We ran DFT (PBEsol) on cubic Cs2CuPbF6 (Fm-3m) and found that its lowest optical phonon at the zone centre (negative if imaginary) is 68.52 cm⁻¹.
When rhombohedral TaS2 (R-3m) (-0.8% isotropic strain within the (0001) plane) is calculated with HSE06+D3(BJ), the volume is 18.2 Å³ per atom. In the lab, unstrained TaS2 (Fmm2) shows a volume of 35.06 Å³/atom (diffraction).